Simulation summary

formula & space group & experimental value & method & remark & result \\
\hline
orthorhombic Os2Si3 & Pbcn & volume 13.74 Å³/atom (diffraction) & HSE06+D3 & - & cell volume per atom 13 A^3/atom \\
orthorhombic HgCl2 & Pnma & a = 12.735, b = 5.963, c = 4.325 Å (diffraction, on the paper's own axes) & AM05 & it relaxed far from the starting structure & cell parameter a 22.617 Å; unit cell dimension b 6.666 Å; c 4.092 Å \\